DFT results

Ca$_2$Rh$_2$Hg (space group Immm, #71)
functional: r2SCAN
remark: the magnetic order is undecided
maximum local moment m$_{max}$: 0.15 μB
net magnetization: 0.03 T
abs((N_↑ − N_↓)/(N_↑ + N_↓)) at E$_F$: 8 %
FM stabilisation energy against the most favourable competing order: 0.0 meV per magnetic atom

NiAlO(AsO4) (space group P-1)
functional: r2SCAN+U
maximum local moment m$_{max}$: 1.71 μB
net magnetization: 0.00 T
FM stabilisation energy against the most favourable competing order: -3 meV per magnetic atom

Heusler Pd$_2$MnIn
functional: r2SCAN
remark: the magnetic order is undecided
maximum local moment m$_{max}$: 4.22 μB
net magnetization: 0.80 T
abs((N_↑ − N_↓)/(N_↑ + N_↓)) at E$_F$: 18 %
FM stabilisation energy against the most favourable competing order: 1 meV per magnetic atom
experiment: ordered moment 4.3 μB (powder, for Mn, neutron diffraction)

CuWO$_4$ (space group Cmmm, #65)
functional: r2SCAN+U
maximum local moment m$_{max}$: 0.66 μB
net magnetization: 0.00 T
FM stabilisation energy against the most favourable competing order: -28 meV per magnetic atom
experiment: CuWO4 (P-1): ordered moment 0.67 μB (for Cu)

Cm$_3$TaO$_7$ (space group C222$_1$, #20)
functional: r2SCAN
maximum local moment m$_{max}$: 6.43 μB
net magnetization: 0.00 T
FM stabilisation energy against the most favourable competing order: -21 meV per magnetic atom

Ni$_{21}$Ga$_7$B (space group R-3, #148)
functional: r2SCAN
maximum local moment m$_{max}$: 0.33 μB
net magnetization: 0.15 T
abs((N_↑ − N_↓)/(N_↑ + N_↓)) at E$_F$: 66 %
FM stabilisation energy against the most favourable competing order: 15 meV per magnetic atom

SrReO$_4$ (space group I4$_1$/a, #88)
functional: r2SCAN
maximum local moment m$_{max}$: 0.32 μB
net magnetization: 0.00 T
FM stabilisation energy against the most favourable competing order: -3 meV per magnetic atom

BaLa$_9$Al$_2$N$_8$ (space group P4mm, #99)
functional: r2SCAN
remark: the magnetic order is undecided
maximum local moment m$_{max}$: 0.12 μB
net magnetization: 0.02 T
abs((N_↑ − N_↓)/(N_↑ + N_↓)) at E$_F$: 4 %

CaFeHfSb$_2$(PO$_4$)$_6$ (space group R3, #146)
functional: r2SCAN+U
remark: the magnetic order is undecided
maximum local moment m$_{max}$: 3.46 μB
net magnetization: 0.10 T
FM stabilisation energy against the most favourable competing order: 0.0 meV per magnetic atom

ZnMnTeO$_6$ (space group P312, #149)
functional: r2SCAN+U
maximum local moment m$_{max}$: 2.59 μB
net magnetization: 0.00 T
FM stabilisation energy against the most favourable competing order: -2 meV per magnetic atom

Sr2MnGeO6 (space group Fm-3m)
functional: r2SCAN+rVV10
maximum local moment m$_{max}$: 2.43 μB
net magnetization: 0.00 T
FM stabilisation energy against the most favourable competing order: -18.6 meV per magnetic atom

Co$_3$Zn$_4$ (space group I4/mmm, #139)
functional: r2SCAN
maximum local moment m$_{max}$: 1.82 μB
net magnetization: 0.67 T
abs((N_↑ − N_↓)/(N_↑ + N_↓)) at E$_F$: 30 %
FM stabilisation energy against the most favourable competing order: 20 meV per magnetic atom